First-principles data

Calculations on Y10BC in C2/m with HSE06 yield a calculated bandgap of 0.00 eV.
Calculations on ScLi3As2 in P-3m1 with HSE06 (remark: doubtful) yield a calculated bandgap of 0.28 eV.
With HSE06, we obtain for Ru2ScGeP in I4mm (using the LaRu2GeP cell parameters) a calculated bandgap of 0.00 eV.
Calculations on Al2BP3 in P3m1 (uniaxial strain ε = +3% along [0001]) with DD-RSH-CAM yield a calculated bandgap of 1.58 eV.
Calculations on Cu2SrSi2 in I4/mmm with HSE06 yield a calculated bandgap of 0.00 eV.
Calculations on NaCsGe2H6 in Pm with TASK yield a calculated bandgap of 4.23 eV.
Experiment gives CuGaS2 (I-42d) a band gap of 2.4 eV (chalcopyrite). Calculations on chalcopyrite CuGaS2 in I-42d with HSE06 yield a calculated bandgap of 2.18 eV.
Calculations on Al3In2As2Sb3 in R3m (using the In2Ga3As2Sb3 cell parameters) with HSE06 yield a calculated bandgap of 0.26 eV.
With rVV10, we obtain for Ti2HfS6 in P-31m (under biaxial strain of -1.5% in the (0001) plane) (remark: doubtful: the gap is so narrow that the bands may be crossed or inverted) a calculated bandgap of 0.14 eV.
Calculations on ZnCd2Se2Te in P3m1 with r2SCAN+D3(BJ) yield a calculated bandgap of 1.03 eV.
Calculations on AlGaRu2 in P4/mmm with PBEsol yield a calculated bandgap of 0.00 eV.
With r2SCAN, we obtain for TaTiLaO6 in P-31c a calculated bandgap of 4.00 eV.
Calculations on SnCdS3 in Pnma with LDA yield a calculated bandgap of 0.00 eV.
Calculations on RuNb3 in Pm-3n with rSCAN yield a calculated bandgap of 0.00 eV.
With r2SCAN50, we obtain for SnCd2Se2S2 in Fmm2 a calculated bandgap of 4.65 eV.
Calculations on InIrLi2 in F-43m with LDA yield a calculated bandgap of 0.00 eV.
Experimentally, unstrained Sn (Fd-3m) has a band gap of 0 eV (at an unstated temperature). With HSE06, we obtain for alpha-Sn in Fd-3m (under biaxial strain of -2.4% in the (001) plane) a calculated bandgap of 0.00 eV.
Calculations on Ge2N2O in Cc with HSE06 yield a calculated bandgap of 4.29 eV.
With r2SCAN+D4, we obtain for Al7N2P5 in R3m a calculated bandgap of 0.69 eV.
With evGW@r2SCAN, we obtain for InAl5N4As2 in R3 (+2.4% biaxial strain in the (0001) plane) a calculated bandgap of 2.27 eV.
With HSE06, we obtain for Ga2Si2S3O3 in P1 a calculated bandgap of 3.03 eV.
Calculations on Ta2Hf2MoP5 in P-6m2 with HSE06 yield a calculated bandgap of 0.00 eV.
Calculations on Cd2Si2P3As in C2 (using the Mg2Si2P3As cell parameters) with PBEsol0 yield a calculated bandgap of 2.29 eV.
With optPBE-vdW, we obtain for ZrScN2 in P4/mmm (uniaxial strain ε = -1.5% along [110]) a calculated bandgap of 0.00 eV.